DFT results

## HfTa3C2N2 (P3m1), -2.4% uniaxial strain along [0001], other dimensions held
PBE results
near-Fermi-level density of states (DOS, window half-width ≈ 0.2 eV): 0.392 states/eV per atom
energy relative to the unstrained structure: 13.12 meV per atom
σ (uniaxial, tension positive): -15.72 GPa

## InAl₄N₅ (R3m, No. 160)
AM05 results
computed VBM–CBM gap: 1.38 eV
measured: Al0.8In0.2N (alloy, P63mc): band gap 4.24 eV (film, along c, 300 K, spectroscopic ellipsometry)

## gamma-Si3N4 (Fd-3m)
AM05 results
volume per atom: 8.3 Å³ per atom
measured: Si3N4 (P63/m): volume 10.39 Å³/atom (200 K, diffraction)

## Ni3Ga (Pm-3m)
PBEsol results
ρ: 9.287 g/cc
average distance from each atom to its closest neighbor: 2.495 Å
lattice parameter along the a axis: 3.529 Å
average distance from the Ga site to its 12 nearest neighbors: 2.495 Å
measured: a = 3.582 Å (ordered Cu3Au type)

## TiSi₄C₅ (R3m, No. 160)
WC results
computed direct band gap: 1.558 eV

## Re₂WTiTe₈ (Pm, No. 6), under 1 GPa pressure
r²SCAN+rVV10 results
near-Fermi-level density of states (DOS, window half-width ≈ 0.4 eV): 0.399 states/eV per atom

## Au₂PbPSb (Amm2, No. 38)
WC results
near-Fermi-level density of states (DOS, window half-width ≈ 0.2 eV): 0.375 states/eV per atom

## ZnCdTe2 (R3m), +1.5% biaxial strain in the (0001) plane
PBE results
(0001) out-of-plane strain: -0.965 %

## CdSn₃O₄ (P3m1, No. 156)
MACE-MPA-0 (machine-learned potential) results
volume per atom: 20.6 Å³ per atom

## Tm₂VCo₅B₂ (P4/mbm, No. 127)
PBE results
volume per atom: 12.0 Å³ per atom

## Gd2Fe12Co3Al2 (R-3m)
PBE+U results
total magnetic moment per atom: 0.81 μ_B/atom

## moschelite (HgI)
LDA results
computed VBM–CBM gap: 0.89 eV
measured: band gap 2.37 eV (at 300 K, by optical absorption, on a single crystal)